DFT results

Crystal & Symmetry & System & lab value & Functional & Remark & Result \\
\hline
LaTiBiO6 & P312 & - & - & HSE06 hybrid DFT & - & theoretical bandgap energy 3.44 eV \\
monoclinic F$_{8}$Pb$_{2}$Sn & No. 12 & - & - & SevenNet-0 (machine-learned potential) & without LO-TO splitting & highest Γ-point phonon frequency 529 cm^-1 \\
rhombohedral barium titanium oxide & No. 148 & - & BaTiO3 (R3m): volume 12.84 Å³/atom (diffraction) & rigid-ion Morse (force field) & - & cell volume per atom 14.9 A^3/atom \\
TiIr & Cmmm & +0.75% biaxial strain in the (001) plane & - & DFT (PBEsol) & without LO-TO splitting & highest Γ-point phonon frequency 298 cm^-1 \\
tetragonal Hg$_{4}$MgS$_{5}$ & No. 119 & - & - & HISS & - & electron effective mass m* 0.13 m₀ \\
monoclinic Al$_{5}$As$_{3}$In$_{2}$N$_{4}$ & No. 8 & - & - & HSE06 hybrid DFT & - & electronic DOS in a window of about ±0.4 eV centered on the Fermi energy 0.042 states/eV per atom \\
triclinic Cd$_{5}$PbS$_{3}$Te$_{3}$ & No. 1 & - & - & DFT (PBEsol) & - & hole effective mass (harmonic mean over directions) 0.813 m₀; Voigt–Reuss–Hill shear modulus 11.91 GPa; modulus of elasticity (Hill average) 32.78 GPa; highest zone-center phonon frequency of the computed cell 288.9 cm^-1; mixing energy relative to PbCd$_{5}$S$_{6}$ and PbCd$_{5}$Te$_{6}$ in the R3 structure -6.749 meV atom⁻¹; Poisson's ratio ν$_{H}$ in the Hill approximation 0.377 \\
Heusler NbCo2Al & Fm-3m & +1.5% shear strain between [001] and [110] & - & DFT (PBEsol) & - & softest optical mode frequency at q = 0 (negative if unstable) 207.7 cm^-1 \\
Al2SnTe & I-42d & - & - & evGW0@r2SCAN & - & theoretical bandgap energy 1.73 eV \\
K2TlCl3 & Immm & - & - & DFT (PBEsol) & - & ε$_{s}$ 9.9 \\
MgZnCd2Te4 & Cm & +3% biaxial strain in the (010) plane, other dimensions held & - & DFT (PBEsol) & doubtful & average electronic part of the relative permittivity 8.202; static refractive index n(0) averaged over directions 2.864 \\
hexagonal HfN$_{6}$Nb$_{2}$Zr$_{3}$ & No. 187 & - & - & DFT (PBEsol) & - & electronic DOS in a window of about ±0.4 eV centered on the Fermi energy 0.348 states/eV per atom; Voigt–Reuss–Hill shear modulus 164.4 GPa; modulus of elasticity (Hill average) 414.6 GPa; single-crystal elastic constant C11 527.7 GPa; single-crystal elastic constant C12 169.0 GPa; single-crystal elastic constant C13 161.1 GPa \\
trigonal C$_{4}$SiTi$_{2}$V & No. 156 & - & - & PET-OMat-S (machine-learned potential) & - & cell volume per atom 12.1 A^3/atom \\
trigonal N$_{4}$Nb$_{2}$TiZr & No. 156 & - & - & r2SCAN meta-GGA & - & cell volume per atom 10.7 A^3/atom \\
Hg4S2SeTe & C2/m & - & - & DFT-LDA & - & electronic DOS in a window of about ±0.2 eV centered on the Fermi energy 0.466 states/eV per atom \\
tetragonal HfTi$_{2}$Zn & No. 123 & - & - & WC & doubtful & mean carrier speed at the Fermi energy 2.040 10⁵ m/s \\